First-principles data

Crystal; Space group; Case; Theory; Remark; Result; measured
ordered Mg0.8Zn0.2O; Immm; -; SevenNet-l3i5 (machine-learned potential); -; incompressibility 148 GPa; -
ordered Cd0.5Zn0.5Te; R3m; (11-20) facet, 9.0 Å slab; PBE+D3(BJ); -; theoretical minimum direct energy gap 1.779 eV; -
In2SeS; P-3m1; sheet, 1 layer; DFT-PBE; doubtful; ionization potential 6.42 eV; -
NbSi3C4; R3m; -; DFT-PBEsol; -; DOS within ~0.2 eV of E_F 0.393 states/eV per atom; -
MnBi2Te4; -; Sn at the Bi position in a sheet, 25% Sn substitution; LAK; doubtful; vacuum work function 4.84 eV; -
ordered HfS1.5Se0.5; P3m1; P at the S position (site 1 of 3), sublattice concentration 1/12; PBE+D3(BJ); -; "a-axis lattice constant 3.634 Å; length of lattice vector c 11.53 Å; average nearest-neighbor distance at the 3-coordinate dopant site 2.572 Å; lattice volume change on a per-atom basis -1.627 %"; -
Si2N2O; Cmc21; -; PBE0@PBE; -; "theoretical largest E_g near the Fermi energy 7.257 eV; theoretical highest occupied to lowest unoccupied eigenvalue gap 7.257 eV"; -
TiNbCN; P3m1; (11-20) facet, 4.4 Å slab; DFT-PBEsol; -; DOS within ~0.2 eV of E_F 0.782 states/eV per atom; -
Pd2Co3NiO6; C2/m; (100) facet, 7.1 Å slab; DFT-PBE; -; "average nearest-neighbour interatomic distance 1.886 Å; height difference between the highest and lowest nuclei in the film 5.742 Å; shortest interatomic distance d_min 1.839 Å"; -
ordered GaTe0.5Se0.5; P-3m1; neutral Te monovacancy, 32-site supercell; DFT-HSE06; -; "theoretical largest E_g near the Fermi energy 0.436 eV; theoretical highest occupied to lowest unoccupied eigenvalue gap 0.436 eV"; GaTe0.5Se0.5 (alloy, monoclinic, C2/m): band gap = 1.8 eV (nanostructure, photoluminescence)
Sb; -; film, in (0001) orientation,, thickness ≈ 11 Å, As substituted for the outermost Sb; DFT-PBEsol; -; "average nearest-neighbour interatomic distance 2.842 Å; thickness excluding van der Waals radii 8.446 Å; distance from a substituted site to the nearest host atom in the film 2.807 Å"; -
ordered Sc0.5In0.5N; P4/mmm; -; DFT-PBEsol; -; "a-axis lattice constant 3.214 Å; length of lattice vector c 4.600 Å; density 6.564 g cm⁻³; average nearest-neighbour interatomic distance 2.272 Å; shortest interatomic distance d_min 2.272 Å"; -
γ-Ni2SiO4; -; Ge at the Si position, sublattice concentration 1/4; DFT-PBEsol; -; "a-axis lattice constant 8.066 Å; average nearest-neighbor distance at the 4-coordinate dopant site 1.790 Å; lattice volume change on a per-atom basis 1.686 %"; -
AuCu3OS; R3m; Se substituting for S, 1 in 4; DFT-HSE06; -; "theoretical largest E_g near the Fermi energy 2.404 eV; theoretical highest occupied to lowest unoccupied eigenvalue gap 2.404 eV"; -
FeCoNi; Imm2; (010) facet, 7.0 Å slab; DFT-PBEsol; -; vacuum work function 4.75 eV; -
orthorhombic PtSi; -; (100) facet, 5.6 Å slab; DFT-PBEsol; -; vacuum work function 5.20 eV; PtSi (Pnma): work function = 4.97 eV
Cr2SbTe; P-6m2; (11-20) facet, 4.0 Å slab; DFT-r2SCAN; doubtful: it includes the strain energy of another functional's geometry; surface energy γ 0.44 J/m2; -
LuLaTe6; Amm2; sheet, 2 layers; PBE+D3(BJ); doubtful; cleavage energy 0.41 J/m2; -
cubic SrTiO3; Pm-3m; Ta at the Ti position, sublattice concentration 1/7; rev-vdW-DF2; doubtful; "total spin magnetic moment of the cell 0.309 Bohr magnetons; largest local spin magnetic moment μ_spin 0.046 Bohr magnetons"; -
In2GaN3; P3m1; neutral Ga monovacancy (site 1 of 2), 36-atom cell, μ_i = μ_i(pure element); DFT-PBE; -; E_form 6.04 eV; -
ordered Hf0.5Zr0.5N; P-6m2; (11-20) facet, 6.3 Å slab; DFT-PBEsol; -; surface energy γ 2.77 J/m2; -
ordered KCl0.8Br0.2; R-3m; Sr at the K position (site 2 of 3), 20% Sr substitution; DFT-PBE; doubtful: the moment doesn't fit the electron count, so bands are partly filled on this k-mesh; "total spin magnetic moment of the cell 0.714 Bohr magnetons; largest local spin magnetic moment μ_spin 0.143 Bohr magnetons"; -
pyrite-type ZnSe2; Pa-3; -; DFT-PBE; -; ΔH_f -0.33 eV atom⁻¹; -
Fe2PtPd; Pmmm; (110) facet, 6.5 Å slab; DFT-PBE; doubtful: it includes the strain energy of another functional's geometry; surface energy γ 1.67 J/m2; -
CdHgTe2; P3m1; (11-20) surface, 9.2 Å film; DFT-r2SCAN; -; surface energy γ 0.17 J/m2; -
Al6Te2SSe3; -; nanosheet; PBE+D3; doubtful; conduction band minimum below the vacuum level 3.34 eV; -
LiIn2; P-3m1; Ga at the Li position, 25% Ga substitution; revPBE; doubtful: the k-mesh, or the interpolation on it, may be too coarse; DOS within ~0.4 eV of E_F 0.442 states/eV per atom; -
NaCl-type LiI; -; (001) facet, 5.9 Å slab; LAK; -; theoretical electronic band gap 5.08 eV; bulk LiI (rock salt, Fm-3m): band gap = 6.1 eV (mostly low-temperature values)
ZrSiO4; F-43m; (110) facet, 8.8 Å slab; DFT-PBEsol; -; "average nearest-neighbour interatomic distance 1.672 Å; height difference between the highest and lowest nuclei in the film 8.691 Å; shortest interatomic distance d_min 1.541 Å"; -
LiSbS2; C2/c; -; DFT-PBEsol; doubtful: the k-mesh, or the interpolation on it, may be too coarse; theoretical highest occupied to lowest unoccupied eigenvalue gap 0.000 eV; -
La4Sc3InO12; P-1; -; DFT-PBE; doubtful: it includes the strain energy of another functional's geometry; E_mix (ref. LaInO3 and LaScO3, both Pnma) 1.014 meV per atom; -
YAl2Sc4N7; C2/m; -; DFT-PBE; -; theoretical electronic band gap 0.42 eV; -